- cadmium thioindate in I-4, #82: r2SCAN bulk modulus 32 GPa; vs experiment: CdIn2S4 (Fd-3m): bulk modulus 78 GPa (powder, high-pressure X-ray diffraction)
- CdZn<sub>3</sub>Sn<sub>2</sub>O<sub>8</sub> in Imm2, #44: PBEsol volume 12 Å³ per atom
- YScGa<sub>2</sub>N<sub>4</sub> in P4/mmm, #123, at the lattice parameters of YScAl<sub>2</sub>N<sub>4</sub>: r2SCAN calculated band gap 0.0 eV
- ordered GaP<sub>0.5</sub>Sb<sub>0.5</sub> in P3m1, #156: PET-OMat-S (machine-learned potential) volume 25 Å³ per atom
- ordered V<sub>3</sub>Ge<sub>0.5</sub>Si<sub>0.5</sub> in Pm-3, #200, [001] axis strained uniaxially by +0.5%: PBE density of states within about 0.2 eV of the Fermi level 1.415 states/eV per atom, energy relative to the unstrained cell 0.111 meV/atom, uniaxial stress, positive in tension 0.870 GPa
- FeSi-type cobalt monogermanide, P = 5 GPa: SevenNet-0 (machine-learned potential) lowest optical phonon at the zone centre (negative if imaginary) 107.7 cm⁻¹
- MoC in P63mc: PBE volume 12 Å³ per atom
- Cd<sub>2</sub>MnZnTe<sub>4</sub> in Cm, #8: HSEsol magnetic moment 0.6 μB per atom
- Al<sub>2</sub>GaAs<sub>3</sub> in I-4m2, #119: PBE+D3(BJ) calculated band gap 1.3 eV
- VSnSe<sub>4</sub>, 2D sheet, both in-plane lattice constants changed by +1.6%: r2SCAN (remark: doubtful) spin polarisation near the Fermi level 60.72 %, largest spin moment on one atom 1.249 μB
- PtAuIn<sub>4</sub> in R-3m, #166: SevenNet-l3i5 (machine-learned potential) bulk modulus 70 GPa
- ordered AlP<sub>0.5</sub>As<sub>0.5</sub> in P-4m2, #115: B3PW91 calculated band gap 2.5 eV
- RuNi2Ga in Fm-3m: PBE formation energy 0.0 eV per atom
- KAg<sub>4</sub>In<sub>6</sub> in P-6m2, #187: LDA (remark: without LO-TO splitting) highest zone-center phonon 168 cm⁻¹
- Mn3Fe3C in Fd-3m: PBE volume 11 Å³ per atom
- monoclinic NbWTi2O8 in P2/m, no. 10, under biaxial strain of +2% in the (010) plane: PBEsol lattice constant a 4.847 Å, lattice constant b 2.846 Å, lattice constant c 9.699 Å, density 6.215 g/cm³, mean distance to the nearest neighbour 1.988 Å, shortest distance from O to its first shell of neighbours 1.953 Å